[GGA-PBEsol] ordered CuSn0.5Ge0.5O3 in R3 (remark: doubtful: it includes the strain energy of another functional's geometry): energy of formation = -1.18 eV/atom
[RPBE] delta-LiV2O5 in Cmcm (remark: doubtful: it includes the strain energy of another functional's geometry): energy of formation = -2.13 eV/atom
[LDA] SrHfSe3 in Pm-3m: energy of formation = -1.45 eV/atom
[PET-OMat-S (machine-learned potential)] RhAl in P3m1: energy of formation = -0.39 eV/atom; vs expt.: RhAl (Pm-3m): formation enthalpy -212.7 kJ/mol (powder, direct synthesis calorimetry)
[r²SCAN] CoPt3Ni2Si3 in I-4m2: energy of formation = -0.14 eV/atom
[GGA-PBE] Ta3Nb2C5 in I4/mmm: energy of formation = -0.63 eV/atom
[AM05] CaRuO3 in I4/mcm (remark: doubtful: it includes the strain energy of another functional's geometry): energy of formation = -1.87 eV/atom
[PET-OMat-S (machine-learned potential)] WC-type VN in P-6m2: energy of formation = -1.23 eV/atom; vs expt.: VN (Fm-3m): formation enthalpy -217.9 kJ/mol (298 K, Kubaschewski thermochemical tables)
[SevenNet-l3i5 (machine-learned potential)] Cr4GaSe8 in F-43m: energy of formation = -0.58 eV/atom
[revPBE] Ca2TiMnO6 in P4/mmm (remark: not the ground state; doubtful: it includes the strain energy of another functional's geometry): energy of formation = -2.58 eV/atom
[r2SCAN+rVV10] W4Pt3 in I4mm (remark: doubtful: it includes the strain energy of another functional's geometry): energy of formation = -0.07 eV/atom
[SevenNet-l3i5 (machine-learned potential)] RuCrCN in P63mc: energy of formation = 0.15 eV/atom
[GGA-PBEsol] NbSi5C6 in P3m1: energy of formation = -0.12 eV/atom
[GGA-PBEsol] NbSi5C3Ge3 in P3m1: energy of formation = 0.14 eV/atom
[MACE-MPA-0 (machine-learned potential)] ScZnAlC2 in P-4m2: energy of formation = 0.23 eV/atom
[r²SCAN] Pb2TiSnO6 in P4/mmm: energy of formation = -2.03 eV/atom
[r²SCAN] TaNbMoP3 in Amm2: energy of formation = -0.92 eV/atom
[GGA-PBE] Mg2SiO4 in P-3m1: energy of formation = -2.50 eV/atom; vs expt.: Mg2SiO4 (forsterite, Pnma): formation enthalpy -519.8 kcal/mol, or -3.22 eV/atom
[PBE+D3(BJ)] HfSnVTe6 in P3m1: energy of formation = -0.37 eV/atom
[MACE-MPA-0 (machine-learned potential)] Pt3Zn3AlPb in Amm2 (remark: doubtful: it relaxed to a cell whose proportions differ from the given one's by over 8%): energy of formation = -0.30 eV/atom
[PW91] ordered Hf0.25Ti0.75O2 in Immm (remark: doubtful: it includes the strain energy of another functional's geometry): energy of formation = -3.22 eV/atom
[LDA] RbLiNb2O6 in R3 (remark: doubtful: this method may have relaxed the cell to another structure than the given one): energy of formation = -2.88 eV/atom
[GGA-PBE] Mg2PbSi in P63/mmc (remark: doubtful: it includes the strain energy of another functional's geometry): energy of formation = 0.37 eV/atom
[LDA] CuBiTe2 in R-3m: energy of formation = -0.03 eV/atom; vs expt.: CuBiTe2 (phase not stated): formation enthalpy -61.3 kJ/mol (298 K, EMF)
[GGA-PBE] ordered BeTe0.25S1.75 in F-43m: energy of formation = -0.42 eV/atom
[LDA] W3Sb7 in Im-3m: energy of formation = 0.13 eV/atom
[r²SCAN] CsNiAs2Te7 in C2 (remark: doubtful: it includes the strain energy of another functional's geometry): energy of formation = -0.14 eV/atom
[MACE-MPA-0 (machine-learned potential)] ZrSiO4 in P-3m1: energy of formation = -2.93 eV/atom; vs expt.: ZrSiO4 (phase not stated): formation enthalpy -2033 kJ/mol (298 K)
[PET-MAD-S 1.6 (machine-learned potential)] GePb3C3Sn in Pm: energy of formation = 1.13 eV/atom
[PET-OMat-S (machine-learned potential)] Pb4SnS3Se2 in I4mm: energy of formation = -0.53 eV/atom
[PET-OMAD-S (machine-learned potential)] ordered Cd0.5Zn0.5S in R3m: energy of formation = -0.70 eV/atom
[LDA] YAlPAs in R3m: energy of formation = -0.62 eV/atom